Calculated properties

CP2Th (space group R-3m) was studied in GGA-PBEsol, where its average volume per atom equals 16.4 Å^3/atom.
GeO4Zr (space group P-4m2) was studied in r²SCAN, where its average volume per atom equals 10.7 Å^3/atom. As measured, GeO4Zr (I41/a) has a volume of 10.41 Å³/atom (diffraction).